Simulation summary

Task: estimate the LDA result for half-Heusler ZrIrSb (-1.2% biaxial strain in the (001) plane).
Answer: computed minimum vertical band gap 1.988 eV
In experiments on unstrained ZrIrSb (F-43m), the smallest direct gap is 1.9 eV (powder, diffuse reflectance).

Task: estimate the r²SCAN result for MnFe₂In₃ (P4/mmm, No. 123).
Answer: density of states within about 0.4 eV of the Fermi energy 0.520 states/eV per atom, electron spin polarization in an energy window around E_F -36.32 %, max. Γ phonon freq. (computed cell) 206.5 cm⁻¹ and largest atomic spin magnetic moment 3.787 μ_B

Task: estimate the HSEsol result for WPd₃ (P6₃/mmc, No. 194).
Answer: computed VBM–CBM gap 0.00 eV

Task: estimate the HSE06+D3(BJ) result for Hf₂TiS₅Se (Cm, No. 8) (+3% uniaxial strain along [100]).
Answer: lowest optical phonon frequency at Γ (imaginary shown as negative) 52.53 cm⁻¹

Q: What does LDA give for YPtP₂ (I-4m2, No. 119)?
A: The atomic volume is 17.9 Å^3/atom.

Q: What does HSE06 give for Mg₃Pd₄Zn₂ (P-3m1, No. 164)?
A: The density of states within about 0.2 eV of the Fermi energy is 0.255 states/eV per atom.

Q: What does SevenNet-l3i5 (machine-learned potential) give for HfTaV2C4 (Cmmm)?
A: The lowest optical phonon frequency at Γ (imaginary shown as negative) is 80.25 cm⁻¹.

Q: What does GGA-PBEsol give for NiAuIn (Imma, No. 74)?
A: The atomic volume is 18.0 Å^3/atom.

Q: What does optB86b-vdW give for Mg₂Hf₂AsP₃ (Pm, No. 6) (at 6 GPa)?
A: The density of states within about 0.2 eV of the Fermi energy is 0.175 states/eV per atom.

Q: What does GGA-PBEsol give for double perovskite Ba₂ScTaO₆?
A: The lowest optical phonon frequency at Γ (imaginary shown as negative) is 84.72 cm⁻¹, the one-third of the trace of the high-frequency dielectric tensor is 5.010, the long-wavelength index of refraction (isotropic average) is 2.238 and the refractive index difference n_e − n_o is 0.000.

Task: estimate the PET-OMat-S (machine-learned potential) result for Y₂CoCuC (P4/mmm, No. 123).
Answer: formation energy from the elements -0.37 eV/atom

Task: estimate the PBEsol+SOC result for VInO₃ (R-3, No. 148).
Answer: magnetic moment 0.40 μB/atom

Task: estimate the r²SCAN result for CaFe₂Si₂ (I4/mmm, No. 139).
Answer: lowest optical phonon frequency at Γ (imaginary shown as negative) 165.1 cm⁻¹

Task: estimate the HSE06 result for CsPdBr₃ (C2/m, No. 12).
Answer: computed minimum vertical band gap 2.599 eV

Q: What does GGA-PBEsol give for CuAlS₂ (P6₃/mmc, No. 194)?
A: The static dielectric constant κ is 9.9.
When CuAlS2 (I-42d) is measured, the static permittivity is 7.78 (average over crystal directions).

Q: What does HSE06 give for SrGeO₃ (Pm-3m, No. 221)?
A: The ρ_calc is 6.319 g/cm³, the average nearest-neighbor distance is 2.056 Å, the lattice parameter a is 3.797 Å and the mean Ge-site bond distance (CN = 3) is 1.898 Å.
In the lab, SrGeO3 (triclinic, P-1) shows a density of 4.47 g/cm³ (direct density measurement).

Q: What does HSE06 give for La₅LuIn₂N₂ (I4/mmm, No. 139)?
A: The computed VBM–CBM gap is 0.00 eV.

Task: estimate the GGA-PBEsol result for K₂Li₄BiAs (Pmm2, No. 25).
Answer: electron effective mass 0.14 m_e

Task: estimate the DSH result for CdCN₂ (R-3m, No. 166).
Answer: computed minimum vertical band gap 4.546 eV

Task: estimate the HSE06 result for PbSn₂Te₃ (Immm, No. 71).
Answer: computed VBM–CBM gap 0.52 eV

Task: estimate the BLYP result for CoMn₇ (Fm-3m, No. 225) (remark: doubtful).
Answer: magnetic moment 0.00 μB/atom

Task: estimate the AFQMC result for KH₂N (P2₁/m, No. 11).
Answer: cohesive energy 3.015 eV/atom

Task: estimate the r2SCAN+D3(BJ) result for gamma-GaSe (R3m, No. 160) (+1.6% uniaxial strain along [1-100]).
Answer: computed minimum vertical band gap 1.272 eV
Experiment gives unstrained GaSe (R3m) a band gap of 2.1 eV (Photoluminescence).

Task: estimate the AM05 result for MgCa₃O₄ (P-43m, No. 215).
Answer: atomic volume 16.0 Å^3/atom